DFT results

PbGe3Si (Imm2) | PET-OMAD-S (machine-learned potential) (remark: without LO-TO splitting) | highest zone-center phonon frequency: 429 cm-1
CsGaSe2-mC16 (C2/c), on the lattice of CsAlSe2 | GGA-PBEsol (remark: without LO-TO splitting) | highest zone-center phonon frequency: 287 cm-1
CdPbSe₂ (No. 123) | r²SCAN (remark: without LO-TO splitting) | highest zone-center phonon frequency: 118 cm-1
Na₂HgSiS₄ (No. 121), -4.5% uniaxial strain along [110], other dimensions held | HISS (remark: without LO-TO splitting) | highest zone-center phonon frequency: 579 cm-1
ScTiRh (No. 189) | GGA-PBEsol (remark: without LO-TO splitting) | highest zone-center phonon frequency: 294 cm-1
VMoGe4 (Cmmm) | GGA-PBEsol (remark: without LO-TO splitting) | highest zone-center phonon frequency: 281 cm-1
CaPtAs₂O₈ (No. 12), +1% biaxial strain in the (001) plane | r²SCAN (remark: without LO-TO splitting) | highest zone-center phonon frequency: 942 cm-1
LaY₄Au (No. 123) | HSE06 (remark: doubtful: it relaxed to a cell whose proportions differ from the given one's by over 8%; without LO-TO splitting) | highest zone-center phonon frequency: 146 cm-1
ScZr3Al2 (P-4m2) | GGA-PBEsol (remark: without LO-TO splitting) | highest zone-center phonon frequency: 298 cm-1
ordered Si₀.₃Ge₀.₇ (No. 160), -1% biaxial strain in the (0001) plane | GGA-PBEsol (remark: without LO-TO splitting) | highest zone-center phonon frequency: 479 cm-1
delta-tungsten mononitride, -1% biaxial strain in the (10-10) plane | r²SCAN (remark: without LO-TO splitting) | highest zone-center phonon frequency: 499 cm-1
Pb₄Hg₃S₆Se (No. 160), at 1 GPa | GGA-PBEsol (remark: without LO-TO splitting) | highest zone-center phonon frequency: 278 cm-1
pyrite-type cadmium peroxide | GGA-PBEsol (remark: without LO-TO splitting) | highest zone-center phonon frequency: 862 cm-1
Nb₆Pt₃CuNi₂ (No. 12), at 10 GPa | PET-OMAD-S (machine-learned potential) (remark: without LO-TO splitting) | highest zone-center phonon frequency: 281 cm-1
Ba4N2FI (R-3m), on the lattice of Ba4N2FBr | r²SCAN (remark: without LO-TO splitting) | highest zone-center phonon frequency: 424 cm-1
RuCu₄ (No. 166) | MACE-MPA-0 (machine-learned potential) (remark: without LO-TO splitting) | highest zone-center phonon frequency: 232 cm-1
Al₃P₂As (No. 119), +0.5% biaxial strain in the (110) plane | GGA-PBEsol (remark: without LO-TO splitting) | highest zone-center phonon frequency: 435 cm-1
Nb₂CrMn (No. 225), +2% uniaxial strain along [001] | PET-OMat-S (machine-learned potential) (remark: without LO-TO splitting) | highest zone-center phonon frequency: 250 cm-1
Na₂ScBiS₄ (No. 10) | r2SCAN+D3(BJ)-ATM (remark: without LO-TO splitting) | highest zone-center phonon frequency: 294 cm-1
PtCoO2 (R-3m) | GGA-PBEsol (remark: without LO-TO splitting) | highest zone-center phonon frequency: 709 cm-1; vs experiment: highest zone-centre phonon 728 cm⁻¹ (delafossite, A1g, highest of Raman-active modes only, Raman scattering)
KLaO₂ (No. 166), at 2.5 GPa | GGA-PBEsol (remark: without LO-TO splitting) | highest zone-center phonon frequency: 425 cm-1
LiTlCl₂ (No. 63), +1.5% biaxial strain in the (010) plane | GGA-PBEsol (remark: without LO-TO splitting) | highest zone-center phonon frequency: 359 cm-1
RbVBr6 (C2/m) | PET-OMat-S (machine-learned potential) (remark: without LO-TO splitting) | highest zone-center phonon frequency: 239 cm-1
BaLuO₆I (No. 149), +3% biaxial strain in the (0001) plane | MACE-MPA-0 (machine-learned potential) (remark: without LO-TO splitting) | highest zone-center phonon frequency: 648 cm-1
TiPdAl (No. 194), -1% biaxial strain in the (0001) plane | GGA-PBEsol (remark: without LO-TO splitting) | highest zone-center phonon frequency: 329 cm-1
Rb₅InC₂O₆F₂ (No. 6) | r²SCAN (remark: without LO-TO splitting) | highest zone-center phonon frequency: 1472 cm-1
Ir₅Rh₃ (No. 123) | r²SCAN (remark: without LO-TO splitting) | highest zone-center phonon frequency: 215 cm-1
ordered Ga₀.₅Al₀.₅N (No. 8), +0.75% uniaxial strain along [100] | GGA-PBEsol (remark: without LO-TO splitting) | highest zone-center phonon frequency: 698 cm-1
ZrSnO₄ (No. 65), at 8 GPa | PET-OMAD-S (machine-learned potential) (remark: without LO-TO splitting) | highest zone-center phonon frequency: 783 cm-1
Y6AlGaSe4 (C2/m) | r²SCAN (remark: without LO-TO splitting) | highest zone-center phonon frequency: 305 cm-1
chalcopyrite ZnGeAs2 (I-42d), at 2 GPa | r²SCAN (remark: without LO-TO splitting) | highest zone-center phonon frequency: 281 cm-1; vs experiment: ZnGeAs2 (I-42d) at ambient pressure: highest zone-centre phonon 276 cm⁻¹ (room-temperature micro-Raman)
ordered LaTa₀.₅Nb₀.₅Se₄ (No. 5) | PET-OMAD-S (machine-learned potential) (remark: without LO-TO splitting) | highest zone-center phonon frequency: 255 cm-1